| formula | symmetry | case | expt. | method | remark | result |
|---|---|---|---|---|---|---|
| orthorhombic CrNa2GeO5 | P21212, orthorhombic | - | - | PBE+U | - | V/N 12.9 Å³/atom |
| Mn4AsP3 | P-6m2 | - | - | MACE-MPA-0 (machine-learned potential) | doubtful: it relaxed to a cell whose proportions differ from the given one's by over 8% | E_f -0.46 eV atom⁻¹ |
| CoNbTe2 | - | nanosheet | - | r2SCAN meta-GGA | - | work function 4.56 eV |
| rutile NiF2 | - | ε_biax = -0.8% in the (001) plane | - | r2SCAN meta-GGA | - | net magnetic moment μ 0.00 Bohr magnetons per atom |
| tetragonal HfZrN2 | P4/mmm, tetragonal | - | - | DFT (PBE) | - | near-Fermi-level density of states (DOS, window half-width ≈ 0.2 eV) 0.301 states/eV per atom; average v_F 10.40 10⁵ m/s |
| hexagonal MoZrCS | P-6m2, hexagonal | +1% biaxial (0001) strain at constant perpendicular cell length | - | DFT (PBEsol) | - | near-Fermi-level density of states (DOS, window half-width ≈ 0.4 eV) 0.525 states/eV per atom; strain energy per atom 3.351 meV atom⁻¹; mean in-plane stress σ_∥ (positive = tensile) 4.165 GPa |
| ZrHfS2Se2 | - | nanosheet, +0.75% in-plane biaxial strain | - | DFT (PBE) | - | ionization potential 5.94 eV |
| tetragonal AlPO4 | I-4, tetragonal | ε_biax = -1.5% in the (001) plane | - | MACE-MPA-0 (machine-learned potential) | without LO-TO splitting | maximum zone-center phonon frequency (no LO-TO splitting) 1077 cm⁻¹ |
| Mo3Ni3Ge2Si | P-6 | - | - | PET-OMat-S (machine-learned potential) | - | incompressibility 203 GPa |
| AgCo2Ni | P4mm | on the lattice of FeCo2Ni | - | WC | - | near-Fermi-level density of states (DOS, window half-width ≈ 0.2 eV) 0.921 states/eV per atom; average v_F 3.171 10⁵ m/s; near-E_F spin polarization -64.50 %; largest atomic spin magnetic moment 1.612 μ_B |
| trigonal CuAgBr2 | P3m1, trigonal | ε_biax = +1% in the (0001) plane | - | GFN1-xTB (tight binding) | doubtful | hole eff. mass (directional harmonic avg.) 2.987 m_e |
| BiSb3Se6 | - | sheet | - | AM05 | - | electron affinity 4.84 eV |
| trigonal ZnMgTe2 | P3m1, trigonal | - | - | PET-OMat-S (machine-learned potential) | - | V/N 32.0 Å³/atom |
| fluorite CdF2 | Fm-3m, cubic | ε_biax = +1% in the (111) plane | unstrained CdF2 (Fm-3m): volume 13.03 Å³/atom (diffraction) | PET-OMat-S (machine-learned potential) | - | V/N 13.9 Å³/atom |
| trigonal WPdS3Se | P3m1, trigonal | - | - | rev-vdW-DF2 | - | E_f -0.41 eV atom⁻¹ |
| filled skutterudite Ru4CeP12 | - | at p = 2 GPa | - | r2SCAN meta-GGA | - | V/N 15.2 Å³/atom |
| trigonal MoWSSe3 | P3m1, trigonal | - | - | PBE+D3(BJ) | - | electron effective mass m* 0.50 m_e |
| rhombohedral VAlCr2Se6 | R3, rhombohedral | - | - | rSCAN | - | largest atomic spin magnetic moment 3.125 μ_B |
| trigonal SiGe | P3m1, trigonal | +0.75% shear deformation between [1-100] and [0001] | Si0.5Ge0.5 (alloy, amorphous): optical gap 1.43 eV (film, hydrogenated a-Si,Ge:H, about 50 at.% Ge, magnetron sputtered, Tauc plot) | DFT (PBEsol) | doubtful: the k-points may have missed a band edge, or a crossing of bands | calculated VBM–CBM gap 0.26 eV |
| rhombohedral GeSi7 | R3m, rhombohedral | - | - | PET-OMat-S (machine-learned potential) | - | E_f 0.01 eV atom⁻¹ |
| cubic HgLiP | F-43m, cubic | ε_biax = +2% in the (111) plane | - | DFT (PBE) | without LO-TO splitting | maximum zone-center phonon frequency (no LO-TO splitting) 243 cm⁻¹ |
| trigonal Co2Ir | P-3m1, trigonal | uniaxial [0001] strain of +2.4% | - | MACE-MPA-0 (machine-learned potential) | not the ground state | strain energy per atom 8.292 meV atom⁻¹; applied uniaxial stress (σ > 0 for tension) 8.725 GPa |
| trigonal Hg2SeTe | P3m1, trigonal | uniaxial [11-20] strain of -1.2% | - | DFT (PBEsol) | - | average Poisson strain 0.436 % |
| MgCdTe2 | P3m1 | - | - | DFT (PBEsol) | without LO-TO splitting | maximum zone-center phonon frequency (no LO-TO splitting) 245 cm⁻¹ |
| orthorhombic ZnCdSSe | Pmm2, orthorhombic | +3.6% [010] uniaxial strain, lateral dimensions fixed | - | DFT (PBEsol) | - | hole eff. mass (directional harmonic avg.) 0.225 m_e; strain energy per atom 8.467 meV atom⁻¹; applied uniaxial stress (σ > 0 for tension) 3.389 GPa |
| orthorhombic NiCo2Ti3Si3 | Amm2, orthorhombic | uniaxial [100] strain of +1.5% | - | DFT (PBEsol) | - | V/N 12.7 Å³/atom |
| orthorhombic Na3PS2Se2 | Fmm2, orthorhombic | - | - | r2SCAN meta-GGA | without LO-TO splitting | maximum zone-center phonon frequency (no LO-TO splitting) 545 cm⁻¹ |
| monoclinic TiSiO4 | C2, monoclinic | +2% biaxial (010) strain at constant perpendicular cell length | - | WC | - | calculated minimum direct band gap 3.398 eV |
| orthorhombic AlScYN3 | Imm2, orthorhombic | - | - | GW (G₀W₀@PBE) | - | calculated VBM–CBM gap 1.41 eV |
| hexagonal Ru3Mo | P-6m2, hexagonal | uniaxial [11-20] strain of +1.5% | - | DFT (PBE) | - | calculated VBM–CBM gap 0.00 eV |
| goethite (HFeO2) | Pnma | +1.5% uniaxial strain along [100] | unstrained HFeO2 (Pnma): ordered moment 4.45 μB (powder, for Fe, neutron diffraction) | PBE0 | - | calculated minimum direct band gap 4.150 eV; largest atomic spin magnetic moment 3.916 μ_B |
| PbFCl-type BaFCl | - | at p = 1 GPa | - | r2SCAN meta-GGA | - | electron effective mass m* 0.54 m_e |